formula; symmetry; method; remark; E_f [eV per atom]; experiment
2D layered perovskite caesium antimony iodide; -; hybrid DFT (HSE06); -; -0.99; -
Ce₃Pd₃Bi₄; I-43d, no. 220; PBE+D3; -; -0.78; -
zinc orthosilicate-I; -; DFT (LDA); -; -2.33; formation enthalpy -1636.5 kJ/mol (willemite, 298 K)
tephroite (dimanganese silicate); -; HSEsol; -; -2.47; formation enthalpy -1730.5 kJ/mol (298 K)
Heusler Ni₂TaAl; -; PET-OMATPES (a learned potential that was trained on r²SCAN), at its own relaxed structure and not DFT's; -; -0.47; -
SnGeS3; P21/c; RPBE; it relaxed far from the starting structure; -0.38; -
demicheleite-(I) (bismuth thioiodide); -; r²SCAN+rVV10, corrected for spin-orbit coupling; -; -0.40; formation enthalpy -120 kJ/mol (at 298 K, by electromotive force measurements)
K3B6O10Br; R3m; DFT (PBEsol); -; -2.42; -
NaCl-type calcium monotelluride; -; LAK; -; -1.76; formation enthalpy -65 kcal/mol, or -1.41 eV/atom (NaCl type, 298 K)
Zr5Sn3; P63/mcm; r²SCANh; -; -0.67; formation enthalpy -570 kJ/mol
tetragonal CsAuI3 perovskite; I4/mmm; r²SCANh; -; -0.86; -
CuAlTe2; I-42d; revPBE+D3; -; -0.17; -